First-principles data

Calculations on Pt4NiAl2Co3 (Amm2) with PET-OMat-S (machine-learned potential) (remark: doubtful: the cell and its end members may not have kept one structure) yield an energy of mixing from Pt4NiAl5 and Pt4NiCo5 in the Cmmm structure of -41.20 meV/atom. With LDA, we obtain for α-trizinc divanadate a calculated widest gap near the Fermi level of 2.628 eV and a calculated gap between filled and empty levels of 2.628 eV. As measured, it has a band gap of 2.96 eV (powder, UV-vis absorption edge with integrating sphere). With r²SCAN, we obtain for the tetragonal tungsten titanium carbide WTi3C4 (100) surface (I4/mmm, no. 139) (8.6 Å film) a surface energy of 1.57 J/m². With HSEsol, we obtain for monoclinic niobium iron sulfide NbFeS5 (P2_1/m, no. 11) a calculated band gap of 0.00 eV. Calculations on the tetragonal barium copper nitride Ba2CuN2 (100) surface (I4/mmm, no. 139) (4.0 Å film) with GGA-PBEsol yield a surface energy of 0.60 J/m². With HSE06, we obtain for lithium at the scandium position in trigonal discandium carbide (Sc2C) (P-3m1, no. 164) (1 in 18) a substitution energy of 1.49 eV. With BEEF-vdW, we obtain for BaSrMgZnN (Pmmm) a volume of 26.7 Å³ per atom. Calculations on silver at the indium position (site 2 of 3) in tetragonal La2RhIn8 intermetallic (P4/mmm, no. 123) (6.25% Ag) with HSEsol (remark: doubtful: the average over energy may be far from the value at the Fermi level itself, and can even change the other way) yield a density of states within about 0.4 eV of the Fermi level of 0.336 states/eV per atom. With HSE06, we obtain for the (100) face of orthorhombic Ti3In intermetallic (Pmmn, no. 59) (11.8 Å film) a calculated band gap of 0.00 eV. With r²SCAN, we obtain for chlorine at the sulfur position (site 2 of 4) in tetragonal mercury zinc sulfide Hg3Zn4S7 (I-4m2, no. 119) (1 in 14) a substitution energy of 0.64 eV. With r2SCAN+rVV10, we obtain for rhombohedral arsenic(III) telluride a lattice constant a of 4.051 Å and a lattice constant c of 29.83 Å. Experiment gives it a = 4.047, c = 29.492 Å (300 K, powder diffraction). Calculations on hafnium at the niobium position (next to 1 C and 4 N) in trigonal NbAlCN (P3m1, no. 156) (1 in 12) with optPBE-vdW yield a density of states within about 0.4 eV of the Fermi level of 0.178 states/eV per atom. Calculations on a neutral silicon vacancy in trigonal Mg2K2Si2O7 (P-31m, no. 162) (39-atom cell, from the pure elements) with PET-OMat-S (machine-learned potential) yield a formation energy of 13.67 eV. With HSE06, we obtain for the hexagonal Sc4C2SSe (11-20) surface (P-6m2, no. 187) (8.6 Å film) (remark: doubtful: it includes the strain energy of another functional's geometry) a surface energy of 1.66 J/m². With r²SCAN, we obtain for a neutral tantalum vacancy (site 3 of 3) in triclinic hafnium tantalum niobium carbide Hf3Ta3NbC7 (P1, no. 1) (28-atom cell) a density of states within about 0.4 eV of the Fermi level of 0.207 states/eV per atom. With GGA-PBEsol, we obtain for the (0001) surface of Nb4Rh (R-3m) (13.8 Å film) a surface energy of 3.36 J/m².